With HSE, we obtain for Fr₃KBr₄ (Cmmm) (uniaxial [010] strain of +1.5%) a calculated smallest direct gap of 4.947 eV, an energy relative to the unstrained cell of 0.705 meV/atom and a uniaxial stress, positive in tension of 0.328 GPa. Calculations on AlGaO₃ (C2/c) (+1.6% biaxial strain in (001), no Poisson relaxation) with DD-r2SCANH yield a calculated smallest direct gap of 6.215 eV. Measurements on AlGaO3 (alloy, R-3c) find a band gap of 6.45 eV (film, XPS energy-loss onset). Calculations on In₂TaNbO₈ (P2) with DD-RSH-CAM yield a calculated smallest direct gap of 6.148 eV and a median energy of the optical transitions of 10.54 eV. Calculations on carbon dioxide-III (Cmce) with DD-RSH-CAM yield a calculated smallest direct gap of 12.90 eV. With HSE, we obtain for Na5HF4 (C2/m) (+0.5% biaxial strain in the (010) plane) a calculated smallest direct gap of 6.718 eV, an energy relative to the unstrained cell of 0.097 meV/atom and a mean in-plane stress, positive in tension of 0.459 GPa. Calculations on wurtz-stannite AgCd₂GaS₄ with HSE yield a calculated smallest direct gap of 2.248 eV. Experimentally, it has an optical gap of 2.15 eV (orthorhombic, 300 K). With DD-r2SCANH, we obtain for MgHgZnTe₃ (Imm2) a calculated smallest direct gap of 1.605 eV. With WC, we obtain for KSrCO3F (P-6m2) (-3% biaxial strain in the (0001) plane, other dimensions held) a calculated smallest direct gap of 4.479 eV. Experimentally, unstrained KSrCO3F (P-6m2) has an optical gap of 6.36 eV (single crystal, UV transmission cut-off wavelength). Calculations on Sc₃InN₄ (C2/c) with HSE yield a calculated smallest direct gap of 2.232 eV. With mBJ, we obtain for corundum-type Mg₄Ta₂O₉ a calculated smallest direct gap of 5.882 eV. Calculations on La₂GeBr₂ (P3̄m1) with rev-vdW-DF2 yield a calculated smallest direct gap of 0.396 eV. With HSE, we obtain for BeMg₃S₂Se₂ (R3m) a calculated smallest direct gap of 3.778 eV. Calculations on RbLiSnF₆ (P312) with r2SCANh yield a calculated smallest direct gap of 7.648 eV. With RS-DDH, we obtain for Zn2InPN4 (I-4) a calculated smallest direct gap of 3.308 eV. With TPSSh, we obtain for InSH (Pm) (uniaxial [001] strain of -2%) a calculated smallest direct gap of 2.623 eV. Calculations on zircon-type lutetium orthovanadate (I4₁/amd) with DD-PBE0 yield a calculated smallest direct gap of 5.096 eV. As measured, it has a band gap of 3.87 eV (luminescence excitation spectra).